Calculated properties

Crystal; Space group; Case; Theory; Remark; Result; lab value
ordered W₀.₅Mo₀.₅O₃; No. 6; nanosheet, number of layers: 2; DFT (LDA); doubtful; electron affinity 7.35 eV; -
ordered PbS₀.₅Se₀.₂₅Te₀.₂₅; No. 160; -; DFT-r2SCAN; doubtful; hole mass (harmonic mean over directions) 0.155 m_e; -
Cs₂AgBiI₅Br; No. 107; -; DFT-PBEsol; -; "hole mass (harmonic mean over directions) 0.312 m_e; shear modulus (Hill average) 8.65 GPa; Young's modulus (Hill average) 23.05 GPa; highest zone-centre vibration of the computed cell 141.7 cm⁻¹; Poisson's ratio (Hill average) 0.333; longitudinal speed of sound in a polycrystal 2.571 km/s"; -
Na₂PdC₂; No. 164; neutral Vac_C, vs. pure elements, 30 atoms/cell; DFT-PBE; doubtful: it includes the strain energy of another functional's geometry; formation energy 3.18 eV; -
TaSbO₅; No. 6; -; DFT-PBEsol; -; calculated band gap 1.26 eV; -
HfTiC2; R-3m; neutral Hf vacancy, 28-atom cell, from the pure elements; DFT-r2SCAN; -; formation energy 9.31 eV; -
Mg₂ZnO₃(010) surface; No. 71; t_film = 8.5 Å; DFT-PBE; -; "mean distance to the nearest neighbour 2.118 Å; distance between the film's outermost nuclei 6.517 Å; shortest distance between two atoms 2.089 Å"; -
CdHg₃Zn₂Te₆; No. 1; neutral Hgᵢ, vs. pure elements, 24 atoms/cell; DFT-PBEsol; -; formation energy 0.92 eV; -
Pt5NiSi3; Amm2; (010) surface, 11.3 Å film; DFT-PBE; -; work function 5.20 eV; -
InCu₇O₄; No. 10; neutral Vac_Cu (site 4 of 4), vs. pure elements, 24 atoms/cell; DFT-PBE; -; formation energy -0.02 eV; -
KBe₂BO₃F₂; No. 155; Si_B, 1 out of 4; DFT-r2SCAN; doubtful; calculated widest gap near the Fermi level 2.531 eV; undoped KBe2BO3F2 (R32): optical gap = 9.7 eV (7 K, lowest)
Al₄GeO₈(001) surface; No. 12; t_film = 15.2 Å; HSE06@PBE; -; electron affinity 4.30 eV; -
MoSiO4; Cmmm; -; DFT-PBEsol; -; bulk modulus 294 GPa; -
ordered WSe₀.₅Te₁.₅; No. 12; -; rev-vdW-DF2; -; mean spacing of the layers 6.967 Å; -
SnSi₄C₃Ge₂; No. 8; -; GFN1-xTB (tight binding); -; density of states within about 0.4 eV of the Fermi level 0.126 states/eV per atom; -
titanium carbide; -; (001) surface slab, thickness of about 9 Å, with substitution of the outermost Ti by Zr; DFT-PBE; -; "mean distance to the nearest neighbour 2.153 Å; height between the outermost atoms 6.813 Å; distance from a replaced site to the nearest atom of the rest of the film 2.167 Å"; -
nickel monoaluminide(11-20) surface; No. 166; t_film = 8.2 Å; DFT-r2SCAN; -; surface energy 1.89 J/m2; -
Ru₂Co₃Si₅; No. 123; -; DFT-PBEsol; -; formation energy -0.58 eV/atom; -
K₂NO₈I; No. 119; -; MACE-MPA-0 (machine-learned potential); -; formation energy -0.66 eV/atom; -
ordered In₀.₄Ga₀.₆P₀.₄As₀.₆(010) surface; No. 44; t_film = 4.1 Å; DFT (LDA); -; ionization energy 5.07 eV; -
InAlO₃; No. 161; -; DFT-PBEsol; -; formation energy -2.31 eV/atom; -
β-lithium phosphate; -; Si_P, 1 out of 4; LAK; -; "calculated widest gap near the Fermi level 6.270 eV; calculated gap between filled and empty levels 0.127 eV"; undoped Li3PO4 (γ, Pnma): band gap = 8.0 eV (single crystal)
hexagonal cadmium telluride(10-10) surface; -; t_film = 8.1 Å; DFT (LDA); -; electron affinity 4.35 eV; CdTe (cubic, F-43m): electron affinity = 4.28 eV
tricobalt tetrasulfide; No. 141; neutral Vac_S, 28-site supercell, μ_Co at the Co-rich limit; DFT-PBE; -; formation energy 1.68 eV; -